{"formula": "calcium cyanamide", "sg": "#166", "xc": "DFT (r2SCAN)", "incompressibility [GPa]": 77}
{"formula": "Sr2NH", "sg": "R-3m", "xc": "DFT (PBEsol)", "incompressibility [GPa]": 44}
{"formula": "palladium ditelluride", "sg": "#164", "case": "0.5 GPa", "xc": "DFT (PBEsol)", "incompressibility [GPa]": 73, "observed": "PdTe2 (trigonal CdI2 type, P-3m1): bulk modulus = 102 GPa (high-pressure X-ray diffraction)"}
{"formula": "Ti3W5", "sg": "#155", "xc": "EAM (force field)", "incompressibility [GPa]": 198}